DFT results

[PET-OMAD-S (machine-learned potential)] wurtzite InAs in No. 186: bulk elastic modulus = 52 GPa [lab value: InAs (F-43m): bulk modulus 57.94 GPa]
[HSE06] Ag1 Cu1 Fr2 S4 Ti1 in No. 21, -2% uniaxial strain along [010]: theoretical band gap = 2.62 eV
[PBEsol] Mg1 Se1 Te4 Zn4 in No. 44, +2.4% uniaxial strain along [001], other dimensions held: E_strained − E_unstrained = 3.330 meV per atom, uniaxial normal stress (compression negative) = 1.587 GPa
[OFR2] zinc-blende AlP in F-43m, +0.5% biaxial strain in the (110) plane: atomic volume = 20.5 Å³/atom
[PBEsol] Sr4Mn4Sn3Ge in I4mm (remark: not the ground state): net magnetic moment μ = 1.22 Bohr magnetons per atom
[PBEsol] Cu1 Ru1 Ti1 in No. 107: theoretical band gap = 0.00 eV
[LDA] MgLa2Zn3Al4 in P-4m2: E_f = -0.40 eV per atom
[LAK] Ag1 Au5 Pt2 in No. 139 (remark: doubtful: it includes the strain energy of another functional's geometry): ΔE_mix vs. Pm-3m PtAg3 and Pm-3m PtAu3 = -24.74 meV per atom
[r²SCAN] cotunnite-type SrH2 in No. 62: mass density = 3.340 g cm⁻³, average nearest-neighbor distance ⟨dNN⟩ = 2.474 Å, lattice constant a = 6.349 Å, unit cell dimension b = 3.844 Å, c-axis lattice parameter = 7.304 Å, mean bond length between the Sr site and its 9 nearest neighbours = 2.589 Å [lab value: density 3.27 g/cm³ (distorted PbCl2 type), a = 6.382, b = 3.874, c = 7.322 Å (powder X-ray diffraction, on the paper's own axes)]
[PET-MAD-S 1.6 (machine-learned potential)] Si2 Y2 Zn1 in No. 71: bulk elastic modulus = 72 GPa
[HISS] orthorhombic WP2, +1% biaxial strain in the (001) plane: atomic volume = 14.6 Å³/atom [lab value: unstrained WP2 (Cmc21): volume 14.64 Å³/atom (diffraction)]
[B3LYP+SOC] Ag2CdSiSe4 in I-42m, +1% uniaxial strain along [001]: theoretical band gap = 1.44 eV
[ωB97X] B1 F1 Te1 in No. 160: theoretical band gap = 6.97 eV
[HSE06] wurtz-kesterite Ag2ZnSiS4: theoretical band gap = 2.93 eV [lab value: band gap 3.28 eV (monoclinic, direct)]
[rVV10] 1T-NbTe2 in No. 164, at 0.5 GPa: theoretical band gap = 0.00 eV [lab value: NbTe2 (phase not stated) at ambient pressure: band gap 0 eV (metallic, no gap)]
[PBEsol+SOC] CrNi5 in P-62m: net magnetic moment μ = 0.28 Bohr magnetons per atom